First-principles data

[DFT (r2SCAN)] V6Mo5Al (space group Immm): formation energy = -0.17 eV/atom
[DFT (r2SCAN)] (0001)-oriented lithium hexafluoroplumbate surface (space group P-31m): surface energy = 0.54 J/m2
[r2SCAN+rVV10] Ge₂Se₃ (space group P2₁/c): density = 4.82 g/cm³, energy above competing phases = 115 meV/atom, cohesive energy = 3.41 eV/atom
[DFT (r2SCAN)] ThCu₂Ge₂ (space group I4/mmm): volume = 17.5 Å³/atom
[r2SCAN+rVV10] K₂Ca₃Br₈ (space group C2/m): magnetic moment = 0.00 μB/atom
[DFT (r2SCAN)] Li₂Mg₃Cl₈ (space group C2/m): density = 2.23 g/cm³, energy above competing phases = 14 meV/atom, cohesive energy = 3.56 eV/atom
[DFT (r2SCAN)] fluorite-type SrCl2 (space group Fm-3m): volume = 28.5 Å³/atom [measured: volume 28.23 Å³/atom (diffraction)]
[DFT (r2SCAN)] Pr₂Pd₃P₄ (space group P-4m2) (remark: 4f moments left out): magnetic moment = 0.00 μB/atom
[DFT (r2SCAN)] (21-30)-oriented Pt₂Bi₃ surface (space group P6₃/mmc) (remark: perhaps lowered by a distortion): surface energy = 0.53 J/m2
[DFT (r2SCAN)] TiCuGe (space group Pnma): volume = 14.4 Å³/atom
[DFT (r2SCAN)] BaIn₆ (space group Cmmm): formation energy = -0.31 eV/atom
[DFT (r2SCAN)] CuCdGaS₃ (space group Cm): shear modulus = 28 GPa, Young's modulus = 74 GPa
[DFT (r2SCAN)] Nb₂Fe₃Co (space group P6₃/mmc): density = 8.40 g/cm³, energy above competing phases = 52 meV/atom, cohesive energy = 5.31 eV/atom, states at Fermi level = 1.12 per eV per atom
[r2SCAN+D4] ZnC₅PO₃NH₆Cl₂ (space group P2₁/c): bulk modulus = 15 GPa
[DFT (r2SCAN)] Sc₄Rh₇Ge₆ (space group Im-3m): formation energy = -0.98 eV/atom
[r2SCAN+rVV10] Au₂GeSeS₂ (space group Cmc2₁): bulk modulus = 27 GPa
[r2SCAN+U+rVV10] nickel(II) oxide (space group Fm-3m): shear modulus = 110 GPa, Young's modulus = 283 GPa [measured: shear modulus 90.8 GPa (at 298 K, from the elastic constants), Young's modulus 220 GPa (298 K, fully dense)]
[DFT (r2SCAN)] MgHfN₂ (space group I4₁/amd): magnetic moment = 0.00 μB/atom
[a photovoltaic cell's simulation (drift-diffusion, with HSE06's gap and AMSET on r2SCAN's bands)] MgHgSn2P4 (space group I-4): cell efficiency under the laser at 638 nm = 37.8 %, fill factor under the laser at 638 nm = 82 %, short-circuit current per watt under the laser at 638 nm = 506 mA/W, open-circuit voltage under the laser at 638 nm = 0.91 V
[r2SCAN+U] GeVO₄ (space group I4₁md): density = 5.43 g/cm³, energy above competing phases = -1 meV/atom
[DFT (r2SCAN)] Cs4KHg3F12 (space group Im-3m), (210) surface: surface energy = 0.36 J/m2
[DFT (r2SCAN)] Hf2Co7 (space group Fmmm), (111) surface: surface energy = 2.45 J/m2
[PBEsol+DMFT at 600 K with a fixed double counting, paramagnetic] MgMnGe (space group P4/nmm): paramagnet's gap by DMFT = 0.0 eV, largest instantaneous local moment along one axis by DMFT = 3.28 μB, paramagnet's largest lasting local moment along one axis by DMFT = 3.00 μB
[DFT (r2SCAN)] NbNiB2 (space group Pnma): magnetic moment = 0.00 μB/atom
[hybrid DFT (HSE06)] SrGaAsO (space group P6₃mc): calculated least direct gap = 2.15 eV
[r2SCAN+rVV10] Cu2SiS3 (space group Cmc21), (100) surface: surface energy = 0.42 J/m2
[DFT (r2SCAN)] BaInPb (space group Pnma): volume = 35.0 Å³/atom
[r2SCAN+rVV10] (1 0 0)-oriented PdSbO₄ surface (space group I4₁md): work function = 6.48 eV
[DFT (r2SCAN)] SrGeN (space group P4/nmm): magnetic moment = 0.00 μB/atom
[DFT (r2SCAN)] Y3RuGe2 (space group Pnma): calculated band gap = 0.00 eV
[DFT (r2SCAN)] LaCoSb₂ (space group P4/nmm): magnetic moment = 0.00 μB/atom
[DFT (r2SCAN)] cobalt rhodite (space group Fd-3m): calculated band gap = 1.02 eV